BiCuSeCl2 (Pnma): calculated and measured properties

Band gap: calculated: r2SCAN+rVV10 0.94 eV; DFT-HSE06 1.79 eV; r2SCAN+D4 0.95 eV | measured: 1.33 eV (powder, 300 K, diffuse reflectance)